CuAu2In4 in R-3m; PET-OMat-S (machine-learned potential); heat of formation: -0.17 eV/atom
ZrSi2C3 in Imm2; DFT-PBEsol (remark: doubtful: the gap is so narrow that the bands may be inverted); effective mass of electrons: 0.32 m₀
Li3AgCl4 in R3m; DFT-PBEsol; heat of formation: -1.50 eV/atom
Zn2SiO4 in I-42d; r2SCAN+D3(BJ)-ATM; average volume per atom: 11.2 A^3/atom; vs experiment: Zn2SiO4 (R-3): volume 12.46 Å³/atom (diffraction)
trigonal selenium in P3121, +3.38% shear strain between [0001] and [1-100]; HSE06+D3(BJ); theoretical band gap: 1.38 eV; vs experiment: unstrained Se (P3121): band gap 1.8 eV (0 K)
BaGa4Si3 in P4/mmm; DFT-PBEsol; K0: 67 GPa
Y2BiSbTe6 in Pm; DFT-r2SCAN; heat of formation: -0.88 eV/atom
CdPb3Se2STe in Cm; DFT-HSE06; theoretical min. direct gap: 2.057 eV
SrRuCoAs2 in I-4m2; DFT-HSE06 (remark: without LO-TO splitting); highest phonon wavenumber at q = 0 (without LO–TO splitting): 313 cm^-1
LaAgCuAl3 in P-6m2; PET-MAD-S 1.6 (machine-learned potential) (remark: without LO-TO splitting); highest phonon wavenumber at q = 0 (without LO–TO splitting): 360 cm^-1
Zr3Hf2NbN6 in P3m1; DFT (LDA); density of states within about 0.4 eV of the Fermi energy: 0.341 states/eV per atom
Li3SbSe2S2 in Fmm2; vdW-DF3-opt2 (remark: doubtful); effective mass of electrons: 0.69 m₀
SnCl2 (stannous chloride) in C2/m; r2SCAN+rVV10; Cl-site bond distance averaged over the first neighbor shell: 2.822 angstrom
NiAs-type NbS in P63/mmc; DFT-PBEsol; theoretical band gap: 0.00 eV
CaCuSi3 in I4mm; r2SCAN+SOC; density of states within about 0.2 eV of the Fermi energy: 0.183 states/eV per atom
Zn4Ag4Ge in I4/mmm; MACE-MPA-0 (machine-learned potential); elastic tensor component C44: 17.15 GPa; Voigt-Reuss-Hill Poisson ratio ν_VRH: 0.399; longitudinal wave velocity of the polycrystalline aggregate: 3.327 km/s; polycrystalline transverse sound velocity: 1.365 km/s; θD^el: 180.6 K
LiBiS2 in R-3m; DFT-HSE06; theoretical band gap: 1.99 eV
Ba2Au in P-3m1; DFT-r2SCAN; lattice constant a: 4.766 angstrom; lattice parameter c: 7.702 angstrom; crystal density: 5.168 g cm⁻³; nearest-neighbor distance averaged over all atoms: 3.270 angstrom; shortest Au nearest-neighbour distance: 3.270 angstrom; maximum distance from Au to its first-shell neighbors: 3.270 angstrom
Hf2VS3Se3 in P3m1, on the lattice of Hf2SnS3Se3; PBEsol+DMFT; largest screened d-shell local moment in the paramagnetic phase: 1.544 Bohr magnetons; maximum equal-time d-shell moment: 2.192 Bohr magnetons; quasiparticle mass enhancement factor m*/mb: 2.590
Cd3HgS3Te in Cm; DFT-r2SCAN; effective mass of electrons: 0.10 m₀
GeS2 (germanium disulfide) in Fdd2, +0.8% uniaxial strain along [010]; DFT-r2SCAN; frequency of the lowest Γ-point optical mode (negative values denote imaginary frequencies): 35.89 cm^-1
KCoO2 in P4/nmm; DFT-HSE06 (remark: not the ground state); theoretical band gap: 2.84 eV
CuMg2As2O8 in P-1; r2SCAN+rVV10 (remark: doubtful: it includes the strain energy of another functional's geometry); heat of formation: -1.90 eV/atom
Cu2CdTiS4 in I-42m, -0.5% uniaxial strain along [100]; PET-OMat-S (machine-learned potential); average volume per atom: 20.5 A^3/atom